Simulation summary

At the a search for hops corrected in HSE06 (with a learned potential, which alone relaxed some or all structures) level, Bi2MgMnO6 (P21/c, monoclinic) (ion: Cu, by: interstitial, directions: 1) (remark: here with no correction for the supercell's size) shows a HSE06-calculated migration energy Em of Cu_i along the easiest route of 1.128 eV.

At the r²SCAN+rVV10 level, La4Pd3Bi8 (P-4m2) shows a ρ_calc of 9.88 g cm⁻³, a formation energy ΔEcp relative to the most competing phases of 15 meV per atom, an atomisation energy per atom of 4.20 eV/atom and an electronic density of states at the Fermi level N(EF) of 0.64 per eV per atom.

At the the study of doping limits (r²SCAN, against HSE06's band edges) level, AgAsO3 (R-3, rhombohedral) shows an n-type doping limit below the conduction band minimum of 0.208 eV.

At the DFT (r2SCAN) level, V5C2 (C2/m, monoclinic) shows a ρ_calc of 5.85 g cm⁻³, a formation energy ΔEcp relative to the most competing phases of 53 meV per atom, an atomisation energy per atom of 5.93 eV/atom and an electronic density of states at the Fermi level N(EF) of 0.52 per eV per atom.

At the r²SCAN+rVV10 level, CdCr2SeS3 (Imm2, orthorhombic) shows a calculated band-gap energy of 1.14 eV.

At the r²SCAN+rVV10 level, the (20-3) surface of CuGa15Bi8P8 (C2) shows a surface energy σ of 0.70 J/m².

At the DFT (r2SCAN) level, Ti8Sn4ON3 (P-3m1, trigonal) shows a shear modulus G of 64 GPa and a modulus of elasticity in tension of 166 GPa.

At the r²SCAN's bands with HSE06's correction to the gap (with spin-orbit coupling) level, GeSb4Se8 (F-43m, cubic) (temperature: 300, carriers: electrons, doping: 19) shows a bandgap calculated with spin–orbit coupling (SOC) of 0.82 eV.

According to DFT (r2SCAN), LaPN2 (C2/c) has a volume of 17.5 Å³/atom.

At the a search for hops corrected in HSE06 (with a learned potential, which alone relaxed some or all structures) level, alpha-zinc orthovanadate (ion: Cu, by: interstitial, directions: 1) shows a HSE06-calculated migration energy Em of Cu_i along the easiest route of 0.75 eV.

At the r²SCAN+rVV10 level, a neutral missing indium atom (VIn) in Y2InSe (R-3m, rhombohedral) (In-rich) shows an energy of formation of 2.09 eV.

At the hybrid DFT (HSE06) level, LiMgVO4 (Cmcm, orthorhombic) shows a calculated Eg (direct) of 5.20 eV. Measurements on it find a band gap of 3.43 eV (powder, UV-Vis diffuse reflectance).

According to DFT (r2SCAN), HfCoGe (Pnma) has a formation enthalpy of -0.63 eV/atom.

At the r²SCAN+rVV10 level, CrNi5 (C2/m, monoclinic) shows a mean surface energy of the equilibrium morphology of 2.70 J/m², a percentage area of the main crystallographic form in the equilibrium habit of 35 %, a degree of flatness of the equilibrium particle shape of 1.1, a crystal elongation from the Wulff construction of 1, a Wadell sphericity of the Wulff polyhedron of 0.94 and an E_form (5 nm NP) of 0.276 eV/atom.

According to r²SCAN+U with independent particles and r²SCAN+U's gap, where absorption reaches 1 per μm, Ba8LaCr7F40 (P1, triclinic) (gap: own, wavelength: 589, thickness: 500) (remark: by direct transitions alone, 1.23 eV above the indirect gap) has a photon energy at α = 1 × 10⁴ cm⁻¹ of 5.04 eV.

At the DFT (r2SCAN) level, the (111) facet of FeGaAl (Pmmm, orthorhombic) shows an electron work function of 4.65 eV.

According to hybrid DFT (HSE06), Ba3Pt2O7 (Cc, monoclinic) has a calculated band-gap energy of 0.56 eV.

According to r²SCAN+rVV10, Co2TcTe4 (C2/m, monoclinic) has a calculated band-gap energy of 0.00 eV.

At the DFT (r2SCAN) level, the (001) facet of La3Pt4Zn7 (C2/m, monoclinic) shows an electron work function of 3.72 eV.

At the band alignment in G0W0 (on r²SCAN's bands) level, the (110) surface of Bi2O2(SO4) (C2/c) (remark: about 1.3 eV more on a face of like energy) shows a quasiparticle ionisation energy (IE) from G_0W_0 of 6.69 eV and a depth of the G0W0 conduction band minimum below the vacuum level at the most stable surface of 2.12 eV.

At the DFT (r2SCAN) level, interstitial Co in Zr3GaC (Cmcm) shows a binding energy of an extra cobalt atom to the host lattice of -2.04 eV, a volume occupied by a single inserted Co atom of 13.2 Å3 and a Δμ_tot of the cell upon incorporation of a single Co atom of 0.32 Bohr magnetons.

According to the study of a defect (r²SCAN+rVV10, against HSE06's band edges), interstitial N in MgCdZn2Se4 (I-42m) has a formation energy of the defect with the Fermi level at mid-gap, under growth conditions that favour it of 4.03 eV and an interstitial formation energy at mid-gap (elemental reference) of 3.00 eV.

At the DFT (r2SCAN) level, Ni2VGa (Fm-3m) shows a volume of 11.8 Å³/atom. When it is measured, the volume is 12.23 Å³/atom (diffraction).

According to DFT (r2SCAN), the (102) facet of BiZr2O2 (I4/mmm, tetragonal) has an electron work function of 3.63 eV.

At the DFT (r2SCAN) level, V at infinite dilution in Ti9C2N4 (P-3c1, trigonal) shows a solution energy of V of 0.10 eV, an E_sol(V) at the solubility limit of 0.14 eV and a relaxation volume of the V solute of -3.0 Å3.

At the r²SCAN+rVV10 level, Ba2BiIrO6 (R-3, rhombohedral) shows a formation enthalpy of -1.97 eV/atom.

At the r²SCAN+rVV10 level, Li7Mg5 (C2/m, monoclinic) shows a net spin moment of 0.00 μB per atom.

At the DFT (r2SCAN) level, W at infinite dilution in Ti3GaC2 MAX phase shows a solution energy of W of -0.55 eV, an E_sol(W) at the solubility limit of -0.37 eV and a relaxation volume of the W solute of -1.2 Å3.

At the RPBE level, the (110) facet of Ho3Ni6Ga2 (Im-3m, cubic) shows an energy of hydrogen adsorption with the revised Perdew–Burke–Ernzerhof (RPBE) functional of -0.77 eV.

At the DFT (r2SCAN) level, TaWN2 (P-6m2, hexagonal) shows a net spin moment of 0.00 μB per atom.

According to r²SCAN+rVV10, the (311) facet of La4Zn2O (Fd-3m, cubic) has a surface energy σ of 1.11 J/m².

According to DFT (r2SCAN), K3Ca2BiO6 (C2/m, monoclinic) has a B0 of 75 GPa.